Computed values

ZrTiO4 (zirconium titanate) in Cmmm, #65, biaxial ε_∥ = -2.4%, (100) plane / DFT-HSE06 / computed band gap 3.67 eV; vs experimental value: unstrained ZrTiO4 (alloy, Pbcn): band gap 3.65 eV (diffuse reflectance at room temperature)
In2SeS in P3m1, #156, ordering with P3m1 symmetry, 17% of pairs unlike / HSE06@PBE / computed band gap 1.12 eV
Ba2BiTaO6 in R-3, -3% biaxial strain in the (0001) plane, other dimensions held / GW (G0W0 from PBE) / computed band gap 3.36 eV; vs experimental value: Ba2BiTaO6 (R-3): band gap 3.2 eV (film, 40 nm, optical absorption)
CdPTe3 in C2/m, -2.25% uniaxial strain along [100] / DFT (LDA) (remark: doubtful: the gap is so narrow that the bands may be crossed or inverted) / computed band gap 0.13 eV
anti-NiAs-type niobium nitride / vdW-DF2 / computed band gap 0.00 eV; vs experimental value: NbN (δ, cubic, Fm-3m): band gap 0 eV (a metal, no gap)
TaNb3N4 in Pmm2, #25, +3% strain applied along the [010] axis / HSE06@PBE / computed band gap 0.97 eV
Mg3CdZn4O8 in Pm / HSE06@PBE / computed band gap 2.55 eV
SbTe4 in P4/mcc, #124, with the lattice vectors of NbTe4 / TPSS / computed band gap 0.00 eV
Sn2S3Te in P3m1, +1.2% biaxial strain in the (0001) plane / PBE+D3(BJ) / computed band gap 0.00 eV
Mg2CdZn5O8 in Cm, #8, biaxially strained by +1% in the (001) plane, cell otherwise fixed / DFT-r2SCAN / computed band gap 1.31 eV
VGeSi in P4mm, #99 / DFT-PBEsol / computed band gap 0.00 eV
wurtzite aluminum nitride / DFT-HSE06 / computed band gap 5.71 eV; vs experimental value: band gap 6.2 eV (adamantine, 300 K)
LiNbS3 in R3c, #161, biaxial ε_∥ = -1.5%, (0001) plane / DFT-r2SCAN / computed band gap 1.03 eV
BaCaOSe in P4/mmm, #123, under an applied pressure of 4.5 GPa / GW (G0W0 from PBE) / computed band gap 2.69 eV
MoTe2 (molybdenum ditelluride), atomically thin sheet / RPBE / computed band gap 0.96 eV
Cu2ZnSnSe4 (CZTSe) in I-4, #82, with the lattice vectors of Cu2ZnSnS4 / DFT-PBE (remark: doubtful: the gap is so narrow that the bands may be crossed or inverted) / computed band gap 0.07 eV; vs experimental value: unstrained Cu2ZnSnSe4 (kesterite, I-4): band gap 1.05 eV (direct, at zone centre, diffuse reflectance and transmission)
LaPb3 in Pm-3m, #221, with the lattice vectors of LaSn3 / AM05 / computed band gap 0.00 eV; vs experimental value: unstrained LaPb3 (Pm-3m): band gap 0 eV (a metal, no gap)
3R-NbSe2 in R3m, -1.5% biaxial strain in the (0001) plane / optB88-vdW / computed band gap 0.00 eV; vs experimental value: unstrained NbSe2 (P63/mmc): band gap 0 eV (a metal, no gap)
fluorite zirconia / HSE06@PBE / computed band gap 5.47 eV; vs experimental value: band gap 5.8 eV (cubic fluorite, indirect)
RbNaBeF4 in P63, #173, with the lattice vectors of KNaBeF4 / HSE06@PBE / computed band gap 8.64 eV
SnSSe in C2/m, #12 / r2SCAN+rVV10 / computed band gap 0.97 eV; vs experimental value: SnSSe (alloy, P-3m1): band gap 1.59 eV (nanostructure, diffuse reflectance)
Hf2SSe3 in P-3m1, #164, ordering with P-3m1 symmetry, 25% of pairs unlike / PBE0 / computed band gap 1.59 eV; vs experimental value: Hf2SSe3 (alloy, P-3m1): band gap 1.35 eV (300 K, optical absorption edge)
SiO2 in C2/c, -1.5% biaxial strain in the (001) plane / DFT-HSE06 / computed band gap 7.38 eV; vs experimental value: unstrained SiO2 (amorphous, fused silica): band gap 8.9 eV
Sn7C in P-43m, #215, biaxial ε_∥ = -4.5%, (001) plane / DFT-PBE / computed band gap 0.00 eV